| compound | space group | functional | volume per atom [A^3/atom] | observed |
|---|---|---|---|---|
| GdRh | Pm-3m | PET-OMATPES (a learned potential that was trained on r²SCAN), at its own relaxed structure and not DFT's | 20.5 | volume = 20.27 Å³/atom (diffraction) |
| low-temperature GeS2 | #43 | optB88-vdW | 25.8 | volume = 24.82 Å³/atom (diffraction) |
| delafossite CuGaO2 | R-3m | HSE06+D3 | 10.7 | volume = 11.32 Å³/atom (diffraction) |
| Sr2Co2O5 | #46 | DFT-HSE06 | 13.3 | volume = 13.36 Å³/atom (diffraction) |
| ScCu2 | I4/mmm | HSEsol | 14.7 | - |
| fcc Ag | - | DFT-PBEsol | 16.6 | volume = 17.06 Å³/atom (diffraction) |
| KTiO(AsO4) | Pna21 | revPBE | 15.6 | volume = 14.43 Å³/atom (293 K, diffraction) |
| Fe2MnGa | #225 | OFR2 | 11.1 | - |